First-principles data

At the DFT (PBEsol) level, BaSnO2 (space group P21/c) shows a calculated band gap of 1.41 eV.

At the DFT (PBEsol) level, ZrPtSi2(100) (space group Pmn2_1, #31) (6.1 Å film) shows a density of states N(E) averaged over approximately EF ± 0.2 eV of 0.498 states/eV per atom.

At the DFT (PBE) level, CePtSi2 (space group Cmcm, #63) shows an a of 4.268 Å, a lattice parameter b of 16.70 Å, a unit-cell parameter c of 4.237 Å, a ρ of 8.609 g/cm^3, an average distance from each atom to its closest neighbor of 2.598 Å and a shortest nearest-neighbor distance of 2.409 Å. When it is measured, a = 4.288, b = 16.718, c = 4.238 Å (diffraction, on the paper's own axes).

At the DFT (PBEsol) level, Zn substituting for Ga in CuAu-I ordered InGaAs2 (space group P-4m2) (1 in 8) (remark: doubtful) shows a substitution energy E_sub of 0.56 eV.

At the DFT (PBE) level, a neutral Li interstitial in Al2SbAs (space group P-4m2) (32-atom cell) shows a maximum displacement of a host atom from its unrelaxed position of 0.119 Å.

According to PW91, the (010) surface of OsSe2 (space group Pnnm) (11.9 Å film) (remark: doubtful: it includes the strain energy of another functional's geometry) has a specific surface energy of 1.15 J/m2.

At the DFT (PBE) level, Fe substituting for Sn in rutile SnO2 (space group P42/mnm) (1 in 8) shows an a of 4.797 Å, a unit-cell parameter c of 3.197 Å, an average distance from the impurity site to the 6 nearest atoms of 1.956 Å and a relative change in volume per atom of -2.806 %.

At the HSE06 hybrid DFT level, a (11-20) surface slab of zinc selenide (ZnSe) (about 8 Å thick) shows a valence band maximum below the vacuum level of 6.52 eV.

At the HSE06@PBE level, a neutral oxygen vacancy in Ca3GeO (space group Imma, #74) (30-atom cell) shows a calculated maximum gap around the Fermi energy of 0.849 eV and a calculated energy gap between occupied and unoccupied states of 0.849 eV. Experimentally, undoped Ca3GeO (Imma) has a band gap of 0.8 eV (powder, diffuse reflectance).

According to DFT (PBE), LiCrSSe(11-20) (space group R3m, #160) (3.6 Å film) has an average distance from each atom to its closest neighbor of 2.349 Å, a film thickness measured between the outermost atomic centers of 2.555 Å and a shortest nearest-neighbor distance of 2.284 Å.

According to DFT (PBEsol), Tl2VCS(11-20) (space group P-6m2, #187) (3.5 Å film) has a net magnetic moment μ of 0.20 μB per atom.

According to WC, a (110) slab of copper (Cu) (5.0 Å film) (remark: doubtful: it includes the strain energy of another functional's geometry) has a specific surface energy of 1.86 J/m2. As measured, Cu (Fm-3m) has a mean surface energy of 1.65 J/m² (solid-vapour).

At the DFT (PBEsol) level, a (100) slab of indium antimonide (InSb) (space group Imm2, #44) (14.0 Å film) shows a calculated band gap of 0.00 eV. Experiment gives bulk InSb (zincblende, F-43m) a band gap of 0.18 eV (298 K).

At the DFT-LDA level, F substituting for O in antifluorite K2O (space group Fm-3m) (1 in 8) (remark: doubtful) shows a total spin moment per cell of 0.000 μ_B and a largest atomic spin magnetic moment of 0.000 μ_B.

According to HSE06 hybrid DFT, cadmium telluride (CdTe) has a calculated lowest direct band-gap energy E_dir of 1.603 eV. Measurements on it find a band gap of 1.45 eV (bulk).

According to HSE06@PBE, the (100) surface of GaAl4As5 (space group Imm2) (8.0 Å film) has a calculated band gap of 1.78 eV.